Simulation summary

NaInS2 (R3m); PET-MAD-S 1.6 (machine-learned potential); volume 21.4 Å³ per atom [lab value: NaInS2 (R-3m): volume = 20.76 Å³/atom (diffraction)]
Nb2Re3 (C2/m); BLYP; volume 16.7 Å³ per atom
MoGaOCl4 (C2); rVV10; volume 22.9 Å³ per atom
Sn3S4Se2 (P3m1); rVV10; volume 24.7 Å³ per atom
ordered Sn0.25Ge0.75S0.25Te0.75 (Pm); optB88-vdW; volume 29.7 Å³ per atom
RhPb2 (Fm-3m); MACE-MPA-0 (machine-learned potential); volume 25.1 Å³ per atom [lab value: RhPb2 (I4/mcm): volume = 21.64 Å³/atom (diffraction)]
HfRuRhGa (F-43m), biaxially strained by +1.5% in the (001) plane; SCAN; volume 15.1 Å³ per atom
InBiTa2O8 (P-1), biaxially strained by +1.6% in the (001) plane; MACE-MPA-0 (machine-learned potential); volume 13.4 Å³ per atom
V2In (I4/mmm), biaxially strained by -2% in the (001) plane; DFT-HSE06; volume 15.4 Å³ per atom
ordered YOBr0.5I0.5 (P4mm); DFT (LDA); volume 20.6 Å³ per atom
HfTi2GaB (P4/mmm); DFT-PBEsol; volume 16.0 Å³ per atom
ordered LaIn0.5Ga0.5 (Fm-3m); SevenNet-0 (machine-learned potential); volume 29.1 Å³ per atom